| Formula | Space group | System | measured | Theory | Remark | Highest phonon wavenumber at q = 0 (without LO–TO splitting) [cm-1] |
|---|---|---|---|---|---|---|
| tetragonal Al1 Pd1 Rh1 Zn1 | #99 | +1.5% axial strain in the [110] direction | - | HSE06 | without LO-TO splitting | 332 |
| cubic Au1 In2 | #225 | (110) in-plane biaxial strain of +1% | - | HSE06 | without LO-TO splitting | 117 |
| rhombohedral Pt1 Si2 Zr1 | #166 | - | - | PET-OMat-S (machine-learned potential) | without LO-TO splitting | 333 |
| antifluorite Li2S | Fm-3m | - | highest zone-centre phonon 373 cm⁻¹ (powder, Raman spectroscopy) | PET-OMAD-S (machine-learned potential) | without LO-TO splitting | 379 |
| monoclinic Au2 Ga2 Ge1 O6 | #12 | 9 GPa | - | HSE06 | without LO-TO splitting | 750 |
| trigonal Ba1 Co1 O6 Si1 | #149 | keeping the BaIrSiO₆ lattice | - | SevenNet-l3i5 (machine-learned potential) | without LO-TO splitting | 580 |
| orthorhombic Ge2 La2 Sc1 Zr1 | #71 | - | - | PBEsol | without LO-TO splitting | 239 |
| tetragonal Ba4 Cu1 Zn1 | #123 | - | - | PBEsol | without LO-TO splitting | 113 |